DFT results

Crystal; Space group; observed; Method; Formation enthalpy [eV/atom]
B2 ScAl; Pm-3m; -; PBE0; -0.49
titanium monoboride; Pnma; formation enthalpy = -160.25 kJ/mol, or -0.83044 eV/atom (298 K); SCAN; -0.87
tantalum trichloride; C2/m; TaCl3 (phase not stated): formation enthalpy = -130.5 kcal/mol (298 K); r2SCAN, corrected for spin-orbit coupling; -1.44
Ca2AlNbO6; P21/c; -; RPBE; -2.79
potassium indium sulfide KInS2; C2/c; -; vdW-DF-cx; -0.99
neodymium hexaboride; Pm-3m; formation enthalpy = -327 kJ/mol (at 298 K); PBEsol; -0.47
B6P; R-3m; "formation enthalpy = -129.7 kJ/mol (298 K, from white phosphorus; uncertainty up to 25 kcal/mol; assumed Debye temperature used, vapour equilibrium)"; vdW-DF2; -0.31
indium(III) chloride; C2/m; formation enthalpy = -128.4 kcal/mol (298 K); r2SCAN+D3; -1.45
Zn2MoO4(TeO3); P21; -; LAK; -1.81
defect chalcopyrite CdIn2Te4; I-4; -; PBE+D3; -0.31
fluorite-type praseodymium dihydride; -; formation enthalpy = -200 kJ/mol, or -0.691 eV/atom (single crystal, 298 K); PBEsol; -0.67
Bi7O5F11; C2; -; rev-vdW-DF2; -2.15